{"compound": "Al2Ga4InAs7", "space_group": "R3m", "method": "DFT-r2SCAN", "crystallographic density D_x [g/cm^3]": 4.889, "average nearest-neighbor distance [angstrom]": 2.464, "a [angstrom]": 4.053, "unit-cell parameter c [angstrom]": 69.64, "⟨d_NN⟩ (As site, 4-fold coordination) [angstrom]": 2.485}
{"compound": "Pb3CdSe4", "space_group": "Amm2", "method": "DFT-HSE06", "remark": "doubtful: it includes the strain energy of another functional's geometry", "E_f [eV per atom]": -0.5}
{"compound": "SnGaBO4", "space_group": "Pnma", "method": "revTPSS", "calculated electronic band gap [eV]": 3.1}
{"compound": "Fe4CuV5", "space_group": "P4/mmm", "method": "DFT-r2SCAN", "remark": "doubtful: it relaxed to a cell whose proportions differ from the given one's by over 8%; without LO-TO splitting", "highest optical phonon frequency at Γ [cm^-1]": 292}
{"compound": "ZnPd2Co", "space_group": "P4mm", "system": "biaxially strained by -0.75% in the (001) plane", "method": "DFT (LDA)", "volume per atom [Å³/atom]": 13}
{"compound": "MoHfSi", "space_group": "Pnma", "method": "vdW-DF-cx", "remark": "doubtful: it includes the strain energy of another functional's geometry", "E_f [eV per atom]": -0.7}
{"compound": "NpSi3", "space_group": "P4/mmm", "system": "biaxially strained by +0.8% in the (001) plane", "method": "DFT-r2SCAN", "volume per atom [Å³/atom]": 17}
{"compound": "FeNi", "space_group": "Pm-3m", "method": "DFT-r2SCAN", "DOS within ~0.2 eV of E_F [states/eV per atom]": 1.309, "mean carrier speed at the Fermi energy [10⁵ m/s]": 3.103, "spin polarization ratio near the Fermi energy [%]": -78.90, "largest single-site spin moment (m_max) [μB]": 3.146, "ΔE (vs. P42/mmc phase) [meV per atom]": 122.2, "measured": "FeNi (alloy, Fm-3m): ordered moment = 2.6 μB (for Fe, neutron diffuse scattering)"}